First-principles data

With r²SCAN, we obtain for Zn4GeAs2S3 [I-4m2] a total magnetic moment per atom of 0.00 μB/atom.
With r²SCAN+rVV10, we obtain for orthorhombic In4Te2Se [Pnnm, no. 58] a total magnetic moment per atom of 0.00 μB/atom.
When Fe0.5Ni0.5 (alloy, Fm-3m) is measured, the saturation moment per atom is 1.69 μB (experimental value quoted from Swartzendruber et al.). With r²SCAN, we obtain for L10 FeNi [P4/mmm, no. 123] a total magnetic moment per atom of 1.76 μB/atom.
With r²SCAN, we obtain for Y2VO5 [Pnma] a total magnetic moment per atom of 0.00 μB/atom.
With r²SCAN, we obtain for orthorhombic Ca3Pd [Pnma, no. 62] a total magnetic moment per atom of 0.00 μB/atom.
Calculations on rhombohedral ZnGaAl2 [R-3m, no. 166] with r²SCAN+rVV10 yield a total magnetic moment per atom of 0.00 μB/atom.
With r²SCAN, we obtain for cubic La6In2B [Fm-3m, no. 225] a total magnetic moment per atom of 0.17 μB/atom.
With r²SCAN, we obtain for cubic TiAuAl [F-43m, no. 216] a total magnetic moment per atom of 0.00 μB/atom.
Calculations on tetragonal CrAlSi [I4mm, no. 107] with r²SCAN (remark: the magnetic order is undecided) yield a total magnetic moment per atom of 0.00 μB/atom.
With r²SCAN+U, we obtain for monoclinic CaCuO2 [C2/m, no. 12] a total magnetic moment per atom of 0.00 μB/atom.
Calculations on Pd4Ag3H3 [R-3m] with r²SCAN+rVV10 yield a total magnetic moment per atom of 0.00 μB/atom.
With r²SCAN, we obtain for orthorhombic K2HfO3 [Cmc21, no. 36] a total magnetic moment per atom of 0.00 μB/atom.
Calculations on monoclinic BaMg2BiSb [P2/m, no. 10] with r²SCAN yield a total magnetic moment per atom of 0.00 μB/atom.
Calculations on orthorhombic CsGaP2 [P212121, no. 19] with r²SCAN yield a total magnetic moment per atom of 0.00 μB/atom.
Calculations on tetragonal PtI2 [I4/mmm, no. 139] with r²SCAN yield a total magnetic moment per atom of 0.00 μB/atom.
With r²SCAN, we obtain for monoclinic Co3BeSi4 [C2/m, no. 12] a total magnetic moment per atom of 0.00 μB/atom.
Calculations on rhombohedral LiMoO3 [R3c, no. 161] with r²SCAN+rVV10 yield a total magnetic moment per atom of 0.00 μB/atom.
With HSE06, we obtain for ScTi4Ni4CuGe5 [I-4] a total magnetic moment per atom of 0.00 μB/atom.
Calculations on trigonal Sr4CdSi7 [P3m1, no. 156] with r²SCAN yield a total magnetic moment per atom of 0.00 μB/atom.
Calculations on monoclinic KCuS2 [C2/c, no. 15] with r²SCAN yield a total magnetic moment per atom of 0.00 μB/atom.
With r²SCAN, we obtain for cubic Mg2PdSb [Fm-3m, no. 225] a total magnetic moment per atom of 0.00 μB/atom.
Calculations on orthorhombic AlVS4 [I222, no. 23] with r²SCAN+rVV10 yield a total magnetic moment per atom of 0.00 μB/atom.
Calculations on rutile HfO2 with r²SCAN yield a total magnetic moment per atom of 0.00 μB/atom.
Calculations on tetragonal SrGeAs2 [I-42d, no. 122] with HSE06+D3 yield a total magnetic moment per atom of 0.00 μB/atom.